Simulation summary

VCl3 (space group R-3) by PBE+U → formation energy -1.50 eV/atom [observed: formation enthalpy = -137 kcal/mol (298 K)]
CsPbI2Br (space group Pnma) by revPBE → lattice parameter a 9.245 Å, b-axis length 12.090 Å, cell parameter along the c axis 9.017 Å
NaInTe2 (space group I4/mcm), on the r2SCAN+rVV10 structure by PBE0 → calculated E_gap 1.98 eV
CaCu5-type LaNi₅ (space group P6/mmm) by PBE+D3 → B_0 148 GPa [observed: bulk modulus = 126.8 GPa (single crystal)]
Rh2TiSn (space group I4/mmm) by r2SCAN+rVV10 → lattice parameter a 4.105 Å, cell parameter along the c axis 7.294 Å
Ta4AlC3 (space group P63/mmc) by r2SCAN0 → B_0 263 GPa [observed: bulk modulus = 261 GPa (high-pressure X-ray diffraction)]
orthorhombic Sb₂Se₃ by r2SCAN+rVV10 (remark: without LO-TO splitting) → ω_max(Γ) 230 cm^-1 [observed: highest zone-centre phonon = 213.3 cm⁻¹ (orthorhombic Pbnm, single crystal, Raman spectroscopy)]
scheelite-type SrWO₄ by PBE+U (remark: the highest of several in any direction) → zone-centre longitudinal optic mode frequency 870 cm^-1